Computed values

compound & symmetry & case & theory & remark & result & measured \\
\hline
Cd2AsCl & P3m1 & - & PBE+D3(BJ) & without LO-TO splitting & ω_max(Γ) 209 cm^-1 & - \\
Au4Ga4SSe7 & P3m1 & at 2 GPa & PBE+D3(BJ) & - & theoretical density 7.318 g/cm3; average nearest-neighbor distance 2.451 Å; mean distance between the gold site and the 4 closest atoms 2.479 Å & - \\
PbO & - & nanosheet, +6% uniaxial strain in its plane, at right angles to a shortest lattice vector & DFT-LDA & - & strain energy -0.301 meV atom⁻¹; in-plane uniaxial stress (+ tensile, − compressive) 0.107 N/m & - \\
L12 AuAg3 & Pm-3m & - & PW91 & - & bulk modulus 98 GPa & - \\
InH2F & P4/mmm & - & SevenNet-0 (machine-learned potential) & - & ΔEf -0.58 eV/atom & - \\
alpha-W & - & -4.5% biaxial strain in the (001) plane, other dimensions held & EAM (force field) & - & strain energy 158.8 meV atom⁻¹; average in-plane stress (tensile positive) -38.48 GPa & - \\
Ga3Al3PAs5 & P3m1 & on the lattice of In3Al3PAs5 & HSE06 hybrid DFT & - & computed energy band gap 1.32 eV & - \\
Sr2ZrRuO6 & I4/m & +1% uniaxial strain along [100] & DFT-LDA & - & density of states within about 0.2 eV of the Fermi energy 0.302 states/eV per atom; spin polarization near the Fermi level -75.76 %; largest single-site spin moment (m_max) 1.312 μ_B & - \\
SnSi2O6 & C2 & at 4 GPa & AM05 & - & hole effective mass (harmonic mean over directions) 2.843 m₀ & - \\
CoFe & Imma & - & DFT (PBEsol) & - & volume per atom 10.9 Å3/atom & CoFe (Pm-3m): volume = 11.66 Å³/atom (diffraction) \\
WN & P63/mmc & -3% biaxial strain in the (0001) plane & r2SCAN meta-GGA & - & density of states within about 0.2 eV of the Fermi energy 0.305 states/eV per atom; strain energy 52.27 meV atom⁻¹; average in-plane stress (tensile positive) -29.30 GPa & - \\
KBi2TaO6 & P4mm & - & DFT (PBE) & - & volume per atom 15.3 Å3/atom & - \\